Crystal, Space group, Case, Theory, Remark, Result, measured
Ca3PdN, Pnma, -, r2SCAN meta-GGA, -, modulus of rigidity 30 GPa; tensile modulus 78 GPa, -
CdCu2GeTeSe3(0 1 0) surface, Cm, -, r2SCAN meta-GGA, "on (010), next to Cu", r2SCAN E_act for H2_ads dissociation 0.71 eV; transition-state energy ETS for dissociative adsorption of H2 (r²SCAN) 0.63 eV, -
Li8NbO6, P-1, -, r2SCAN+rVV10, -, average volume per atom 8.6 Å³/atom, -
Ti7MoN8, Fm-3m, (100) surface, r2SCAN meta-GGA, -, Ead of F using r²SCAN -1.735 eV, -
Ag7PS6, P213, -, r2SCAN meta-GGA, no self-trapped carrier was found, electron self-trapping energy 0.00 eV, -
Mg2PdGa3, Cm, (31-2) surface, r2SCAN meta-GGA, -, surface energy σ 0.84 J/m2, -
Li12Fe4TaO32H4P7, P1, -, r2SCAN+U, -, bulk modulus B 74 GPa, -
Ta16MgSr7O48, Cm, -, r2SCANh, -, theoretical energy band gap 4.76 eV, -
TaZn2N3, Cmc2_1, oxygen at an interstitial site, "r2SCAN, against HSE06's band edges", -, "donor CTL below the CB minimum 2.67 eV; acceptor transition level relative to the valence band maximum 2.14 eV; min(ET − EV, EC − ET) for the deepest defect level 1.35 eV", -
Zn2GeS4, I-4, -, HSE06 hybrid DFT, -, theoretical energy band gap 3.10 eV, -
α-BaZr(PO4)2, C2/m, -, HSE06 hybrid DFT, -, theoretical energy band gap 6.17 eV, -
Sn2Hf5(11-20) surface, R-3m, -, r2SCAN meta-GGA, "on (11−20), next to Hf", kinetic barrier to dissociative adsorption of CH4 gas with the r2SCAN meta-GGA 0.405 eV; r2SCAN E_act for CH4_ads dissociation 0.57 eV; transition-state energy ETS for dissociative adsorption of CH4 (r²SCAN) 0.41 eV; CH4 dissociated-state energy with the fragments next to each other (r2SCAN meta-GGA) -1.71 eV, -
Zr2ScTe4, C2/m, -, r2SCAN+rVV10, -, modulus of rigidity 35 GPa; tensile modulus 89 GPa, -
RhFe2(1 3 1) surface, Cmcm, -, r2SCAN meta-GGA, -, work function Φ 4.71 eV, -
Pt3PdCo2, P4/mmm, -, r2SCAN meta-GGA, -, E_form of the lowest-energy stoichiometric antisite pair 0.24 eV, -
Ta2CuS4, Pnma, -, r2SCAN+D4, -, average volume per atom 17.8 Å³/atom, -
BeSrSbH, P4/nmm, -, r2SCAN+rVV10, -, magnetic moment per atom 0.00 Bohr magnetons per atom, -
RaSrTa4N8, P-31m, -, HSE06 hybrid DFT, -, theoretical minimum direct band gap 3.82 eV, -
spinel manganese thiochromite, Fd-3m, -, r2SCAN meta-GGA, -, average volume per atom 18.4 Å³/atom, volume = 18.45 Å³/atom (diffraction)
CaAl2Si2-type Cd2BaAs2, -, -, "HSE06 with spin-orbit coupling where it matters, at 300 K", -, valence-band DOS effective mass md* from HSE06 0.29 m0, -
PrUTe6, Amm2, -, r2SCAN+D4, 4f moments left out; the magnetic order is undecided, largest local moment 2.61 Bohr magnetons; saturation magnetization 0.13 T; magnitude of the spin polarization at the Fermi level 68 %; energy change from FM to the most stable non-FM ordering 0.0 meV per magnetic atom, -
UNa4Se5, I4/m, -, r2SCAN meta-GGA, -, average volume per atom 25.2 Å³/atom, -
In4SbSe3, I4/mmm, -, r2SCAN+rVV10, -, average volume per atom 25.4 Å³/atom, -
Cs2NaGdBr6, Fm-3m, -, r2SCAN meta-GGA, -, bulk modulus B 18 GPa, -